BaBe2Si2O7 (Pmn21): calculated and measured properties

Volume. Experiment gives 11.17 Å³/atom (diffraction) and 11.16 Å³/atom (293 K, diffraction). Calculations give 10.99 Å³/atom with r²SCAN0, 11 Å³/atom with r²SCAN+rVV10 and 11.16 Å³/atom with DFT-r2SCAN.